Calculated properties

Formula & Space group & Case & Theory & Remark & Result & measured \\
\hline
In₃AsS₃ & Cm, no. 8 & +4.5% [001] uniaxial strain, lateral dimensions fixed & r2SCAN meta-GGA & - & minimum optical phonon frequency ω_min at the Γ point (imaginary modes negative) 36.91 1/cm & - \\
PdNiSi2 & P4/mmm & - & MS-PBEl & - & density of electronic states g(E) within roughly 0.2 eV on either side of the Fermi level 0.340 states/eV per atom; mean magnitude of the group velocity on the Fermi surface 6.659 10⁵ m/s & - \\
FeC₂N₂Se₂ & C2/m, no. 12 & - & rVV10 & not the ground state & density of electronic states g(E) within roughly 0.4 eV on either side of the Fermi level 0.469 states/eV per atom; degree of spin polarisation around E_F -57.82 %; G_H 11.86 GPa; isotropic Young's modulus in the Voigt–Reuss–Hill (VRH) scheme 30.59 GPa; frequency of the highest optical mode at Γ in the computed cell 2047 1/cm; largest atomic spin magnetic moment 3.188 μB & - \\
FeTaCSe₂ & P3m1, no. 156 & - & r2SCAN+rVV10 & - & E_f -0.41 eV/atom & - \\
ZnIn₂S₂Te₂ & P1, no. 1 & - & DFT (PBEsol) & doubtful & average electronic part of the relative permittivity 8.749; n_∞ (orientational average) 2.958 & - \\
Nb₄AlSiC₂ & P6̄m2, no. 187 & - & DFT (PBEsol) & - & density of electronic states g(E) within roughly 0.2 eV on either side of the Fermi level 0.331 states/eV per atom; G_H 113.2 GPa; isotropic Young's modulus in the Voigt–Reuss–Hill (VRH) scheme 285.4 GPa; second-order elastic constant C11 311.6 GPa; second-order elastic constant C12 118.8 GPa; second-order elastic constant C13 155.2 GPa & - \\
Cu₃In₂GaTe₆ & Cm, no. 8 & - & DFT (PBEsol) & - & mean interatomic distance between gallium and its 4 nearest neighbouring atoms 2.673 angstrom; mean interatomic distance between indium and its 4 nearest neighbouring atoms 2.830 angstrom & - \\
Ag₂CdZrS₄ & I4̄2m, no. 121 & -1% biaxial strain parallel to (100) & HSE06 hybrid DFT & - & calculated band gap 2.30 eV & - \\
YZrPb & P4/nmm, no. 129 & - & SevenNet-0 (machine-learned potential) & - & K_0 71 GPa & - \\
HfRh₂Pt & P4/mmm, no. 123 & - & MACE-MPA-0 (machine-learned potential) & - & G_H 112.0 GPa; isotropic Young's modulus in the Voigt–Reuss–Hill (VRH) scheme 287.8 GPa; second-order elastic constant C11 331.9 GPa; second-order elastic constant C12 156.3 GPa; second-order elastic constant C13 176.9 GPa; second-order elastic constant C33 320.4 GPa & - \\
In₂Se₂S & Cm, no. 8 & - & rVV10 & - & minimum optical phonon frequency ω_min at the Γ point (imaginary modes negative) 29.91 1/cm & - \\
SrPtWO₆ & P312, no. 149 & fixed BaPtWO₆ cell & DFT-LDA & - & calculated band gap 1.83 eV & - \\
BaNiGa & P-6m2 & - & DFT-LDA & - & calculated band gap 0.00 eV & - \\
B₂AsN & P4̄m2, no. 115 & - & DFT (PBEsol) & - & ΔE_mix vs. F4̄3m BN and F4̄3m BAs 714.3 meV per atom & - \\
Au2In & Fd-3m & - & WC & - & K_0 118 GPa & - \\
Ge₂MnTe₄ & C2/m, no. 12 & - & r2SCAN+rVV10 & - & density of electronic states g(E) within roughly 0.4 eV on either side of the Fermi level 0.405 states/eV per atom; degree of spin polarisation around E_F 12.84 %; largest atomic spin magnetic moment 4.131 μB & - \\
YCo₂P₂ & I4/mmm, no. 139 & -2.4% (100) biaxial strain, out-of-plane dimension fixed & AM05 & - & magnetization M 0.23 μB per atom & - \\
AgIn & P4/nmm, no. 129 & - & HSE03+SOC & - & calculated band gap 0.00 eV & - \\
Ga₂Al₄N₅P & P3m1, no. 156 & - & PET-OMat-S (machine-learned potential) & - & K_0 151 GPa & - \\
KMg4PAs2 & P4/mmm & - & mBJ & doubtful & electron band mass 0.46 m_0 & - \\
PbLaAgSeTe2 & Cmcm & - & r2SCAN meta-GGA & - & directional harmonic mean hole mass ⟨1/m_h*⟩⁻¹ 0.597 m_0 & - \\
In4Sb3Bi & P-43m & +4.5% biaxial strain in the (001) plane & LDA+SOC & - & minimum optical phonon frequency ω_min at the Γ point (imaginary modes negative) 31.19 1/cm & - \\
BAl₃P₃Sb & Amm2, no. 38 & - & r2SCAN meta-GGA & without LO-TO splitting & highest Γ-point phonon frequency 587 1/cm & - \\
TiPt & Cmcm, no. 63 & - & EAM (force field) & - & atomic volume 16.5 Å³/atom & TiPt (Pm-3m): volume 16.26 Å³/atom (diffraction) \\
Mg₃NSb & Pm3̄m, no. 221 & -0.8% biaxial strain parallel to (001) & r2SCAN meta-GGA & - & crystallographic density D_x 4.286 g/cm^3; mean nearest-neighbour distance 2.337 angstrom; distance from antimony to the closest atom in its first coordination shell 3.044 angstrom; maximum first-shell bond length around antimony 3.064 angstrom; out-of-plane strain normal to (001) 0.517 % & - \\
Ta2W2Nb & I4mm & - & r2SCAN meta-GGA & - & density of electronic states g(E) within roughly 0.2 eV on either side of the Fermi level 0.855 states/eV per atom & - \\
Cs₂NaLiS₂ & P4̄m2, no. 115 & - & PET-OMat-S (machine-learned potential) & - & atomic volume 29.2 Å³/atom & - \\
ZrCu₂In & Fm3̄m, no. 225 & P = 4 GPa & DFT-LDA & - & atomic volume 15.0 Å³/atom & ZrCu2In (Fm-3m) at ambient pressure: volume 16.15 Å³/atom (diffraction) \\
orthorhombic zinc silicon nitride & - & +1% (001) biaxial strain, out-of-plane dimension fixed & r2SCAN meta-GGA & - & strain energy 3.320 meV per atom; average of the two in-plane principal stresses (tension taken as positive) 5.061 GPa & - \\
GaAlP₂ & R3m, no. 160 & P = 3 GPa & r2SCAN meta-GGA & - & relative volume change -3.083 % & - \\
Na₂ScCl₅ & P4/mmm, no. 123 & - & r2SCAN meta-GGA & - & calculated band gap 3.60 eV & - \\
Pb3GeS3Se & Pmmm & on the lattice of SnPb3S3Se & DFT (PBEsol) & doubtful: the gap is so narrow that the bands may be crossed or inverted & calculated lowest direct bandgap 0.079 eV & - \\